Calculated properties

| Crystal | Symmetry | System | Theory | Remark | V/N [Å^3/atom] | measured |
|---|---|---|---|---|---|---|
| TaPd₂Ga | P4/mmm | - | DFT-r2SCAN | - | 15.2 | - |
| BaZn₂O₃ | Immm | - | DFT-PBEsol | - | 13.1 | - |
| Ti₃Co | P6₃/mmc | - | DFT-HSE06 | - | 14.7 | - |
| SnSi₅ | I4̄m2 | - | WC | - | 22.4 | - |
| RhIn₂ | Fm3̄m | - | DFT-HSE06 | - | 21.0 | - |
| LaLuZrGa₂ | F222 | - | PET-OMAD-S (machine-learned potential) | - | 24.1 | - |
| CuSn2 | Fm-3m | - | r2SCAN+rVV10 | - | 21.9 | - |
| Rb₂Pt | Fm3̄m | - | DFT-PBEsol | - | 38.5 | - |
| Fe3Co2 | Fmmm | - | DFT-r2SCAN | - | 11.4 | - |
| Cu₂AlBSe₄ | I4̄ | [001] axis strained uniaxially by -1.5% | vdW-DF3-opt1 | - | 19.0 | - |
| double perovskite Ba₂ScNbO₆ | Fm3̄m | - | SevenNet-l3i5 (machine-learned potential) | - | 14.5 | - |
| hexagonal La2O3 | P-3m1 | -1.5% uniaxial strain along [1-100] | WC | - | 16.1 | unstrained La2O3 (Ia-3): volume = 18.62 Å³/atom (diffraction) |
| Zr6AlSn | P4/mmm | - | DFT-PBEsol | - | 20.9 | - |
| SiSe₂ | C222₁ | - | DFT-PBEsol | - | 27.9 | SiSe2 (Ibam): volume = 28.28 Å³/atom (diffraction) |
| Ta₃Ru₄Cu | Pmmm | [001] axis strained uniaxially by +3% | MACE-MPA-0 (machine-learned potential) | - | 15.3 | - |
| Ag₃TiF₇ | R3m | - | PET-MAD-S 1.6+D3(BJ) (machine-learned potential) | - | 12.9 | - |
| HgZn2CdSSe3 | Cm | - | DFT-PBEsol | - | 24.3 | - |
| Mg₆Ga₂N | Fm3̄m | - | optPBE-vdW | - | 18.0 | - |
| SrAg₂PbS₄ | I4̄2m | [100] axis strained uniaxially by -0.75% | DFT-HSE06 | doubtful: the cells may differ in a second way, such as a distortion that only some of them made, so their differences needn't come from the stated change | 23.7 | - |
| ordered Cs₂S₀.₅Se₀.₅ | R3̄m | - | DFT-PBEsol | - | 45.3 | - |
| TiHfNbC3 | Imm2 | - | DFT-PBEsol | - | 11.1 | - |
| MgZn₅Te₆ | P3m1 | - | DFT-r2SCAN | - | 29.4 | - |
| PbSi₂Ge | Cm | - | PET-OMAD-S (machine-learned potential) | - | 25.0 | - |
| Zn₃Se₂Te | C222 | - | DFT-PBEsol | - | 21.8 | - |